DFT results

## Ca3BN3 (P4/mmm)
DFT-r2SCAN results
ρ: 2.82 g/cm3
formation energy with respect to competing phases: -52 meV atom⁻¹
atomization energy per atom: 5.10 eV/atom

## Mg3SiO4F2 norbergite
the RPA on the volume (on r2SCAN's orbitals) results
V0 (RPA): 10.54 Å3/atom
experiment: volume 10.38 Å³/atom (296 K, diffraction)